Compound	Symmetry	System	Method	Remark	Result	measured
rhombohedral Mg2SnSiO6	R3	-	MACE-MPA-0 (machine-learned potential)	-	bulk modulus B_0 155 GPa	-
Al5P3As2	I-4m2	on the lattice of Ga5P3As2	LAK	-	theoretical minimum vertical band gap 2.382 eV	-
tetragonal Mg2AsH	P4/mmm	-	DFT (PBEsol)	-	length of lattice vector a 4.218 Å; c-axis lattice parameter 3.617 Å; density 3.214 g/cc; mean NN distance 2.276 Å	-
HgZnSe2	P3m1	-	Stillinger-Weber (force field)	-	volume 25 Å³ per atom	-
rock-salt ThN	-	-	r2SCAN meta-GGA	-	C44 80.26 GPa; Hill-averaged Poisson ratio 0.287; longitudinal wave velocity of the polycrystalline aggregate 5.119 km/s; polycrystalline shear wave velocity 2.798 km/s; Debye temperature Θ_D from the average sound velocity 359.4 K	Debye temperature = 284 K (calorimetric)
hexagonal CdPb4S5	P-6m2	-	DFT (PBEsol)	-	density 6.112 g/cc; mean NN distance 2.775 Å; length of lattice vector a 4.886 Å; c-axis lattice parameter 28.95 Å; average nearest-neighbor distance at the 4-coordinate Pb site 2.835 Å	-
orthorhombic Ba3SrHf2O8	Amm2	-	DFT (PBE)	-	hole conductivity effective mass (directional harmonic mean) 1.702 m_0	-
MnPtCoPd	P4mm	-	vdW-DF-C09	not the ground state	average DOS within approximately ±0.2 eV of the Fermi level 0.928 states/eV per atom; Fermi-surface average of v_F 3.019 10⁵ m/s; spin polarization ratio near the Fermi energy -59.53 %; largest atomic spin magnetic moment 3.749 μB	-
rock-salt TaN	-	-	SevenNet-0 (machine-learned potential)	-	heat of formation -0.9 eV per atom	TaN (phase not stated): formation enthalpy = -58.2 kcal/mol (298 K)
monoclinic Zr4Hf3N7	C2/m	+3% equibiaxial strain in (001), other strain components zero	r2SCAN meta-GGA	-	average DOS within approximately ±0.4 eV of the Fermi level 0.303 states/eV per atom; energy difference ΔE with respect to the unstrained lattice 38.78 meV atom⁻¹; avg. in-plane stress (+ = tension) 16.66 GPa	-
tetragonal Sr2SnTiO6	I4/m	-	r2SCAN meta-GGA	-	heat of formation -3.0 eV per atom	-
cubic ZrNbF6	Fm-3m	(111) plane strained biaxially by +1%	DFT-LDA	-	average DOS within approximately ±0.2 eV of the Fermi level 0.888 states/eV per atom; energy difference ΔE with respect to the unstrained lattice -0.165 meV atom⁻¹; avg. in-plane stress (+ = tension) -0.150 GPa	-
α-quartz SiO2	-	-	DFT (PBE)	-	G_Hill 41.65 GPa; isotropic Young's modulus in the Voigt–Reuss–Hill (VRH) scheme 86.46 GPa; C11 81.12 GPa; C12 -1.17 GPa; C13 8.18 GPa	shear modulus = 44.3 GPa (295 K, Voigt-Reuss-Hill average of measured elastic constants), Young's modulus = 76 GPa (quartz, single crystal, whisker, along whisker axis), C11 = 86.6 GPa (quartz, single crystal), C12 = 7 GPa (α quartz, single crystal), C13 = 12 GPa (α-quartz, single crystal, 293 K, ultrasonic)
HfMoAs4	Cm	-	PET-OMat-S (machine-learned potential)	-	volume 18 Å³ per atom	-
ZrNi4As2	P42/mnm	+1% biaxial strain in the (001) plane	DFT (PBEsol)	-	average DOS within approximately ±0.4 eV of the Fermi level 0.737 states/eV per atom; energy difference ΔE with respect to the unstrained lattice 1.949 meV atom⁻¹; avg. in-plane stress (+ = tension) 2.444 GPa	-
tetragonal Ni	I4/mmm	-	DFT (PBEsol)	-	volume 10 Å³ per atom	Ni (Fm-3m): volume = 10.94 Å³/atom (diffraction)
monoclinic Cd5HgSe3Te3	Cm	under uniaxial strain of -0.5% in the [100] direction	r2SCAN meta-GGA	-	energy difference ΔE with respect to the unstrained lattice 0.139 meV atom⁻¹; axial stress under uniaxial loading (tensile positive) -0.202 GPa	-
cubic MnZn3	Pm-3m	-	optB88-vdW	-	magnetic moment per atom 0.6 μB/atom	-
trigonal InAlAsSb	P3m1	-	DFT (PBEsol)	-	G_Hill 26.50 GPa; isotropic Young's modulus in the Voigt–Reuss–Hill (VRH) scheme 68.39 GPa; C11 93.01 GPa; C12 39.17 GPa; C13 28.35 GPa; C33 111.5 GPa	-
Cu2GaInO4	P-3m1	-	MACE-MPA-0 (machine-learned potential)	-	G_Hill 43.82 GPa; isotropic Young's modulus in the Voigt–Reuss–Hill (VRH) scheme 118.1 GPa; C11 176.9 GPa; C12 83.62 GPa; C13 87.25 GPa; C33 336.9 GPa	-
GaSe	-	sheet, +2.25% biaxial strain in its plane	vdW-DF2	-	ionization potential (IP) 5.9 eV	-
tetragonal Tm5Co2Sb	I4/mcm	-	DFT (PBE)	-	length of lattice vector a 7.455 Å; c-axis lattice parameter 13.41 Å	-
orthorhombic La2YAl3O9	Cmmm	(001) plane strained biaxially by +3.6%	DFT (PBE)	-	length of lattice vector a 5.540 Å; b 16.60 Å; c-axis lattice parameter 3.687 Å; density 5.793 g/cc; mean NN distance 2.057 Å; smallest first-neighbour distance of lanthanum 2.698 Å	-
monoclinic Ag3Au3Sn2	Pm	-	PET-OMat-S (machine-learned potential)	without LO-TO splitting	highest Γ-point phonon frequency 131 1/cm	-
tetragonal Rb2ScAgCl6	P4/mmm	under uniaxial strain of +1% in the [110] direction	DFT (PBE)	doubtful	electron effective mass m* 3.37 m_0	-
hexagonal K3Br2I	P-6m2	-	HSE06@PBE	-	theoretical band gap 4.5 eV	-
rhombohedral B5P3N2	R3m	-	GFN1-xTB (tight binding)	without LO-TO splitting	highest Γ-point phonon frequency 989 1/cm	-
AlB2-type TiB2	P6/mmm	-	DFT-LDA	-	heat of formation -1.2 eV per atom	formation enthalpy = -324.1 kJ/mol (hexagonal)
trigonal Mn2SSe	P3m1	-	SCAN	-	largest atomic spin magnetic moment 4.474 μB	-
tetragonal Mg2LiSc3In2	P-4m2	-	optB88-vdW	-	electronic density of states at the Fermi level N(E_F) 0.816 states/eV per atom	-
rhombohedral Bi2MnAlO6	R3	-	LAK	doubtful: it includes the strain energy of another functional's geometry	heat of formation -2.0 eV per atom	-
Bi2OTe2	P4/nmm	on the lattice of Bi2OSe2	r2SCAN+D3(BJ)	-	theoretical band gap 0.5 eV	-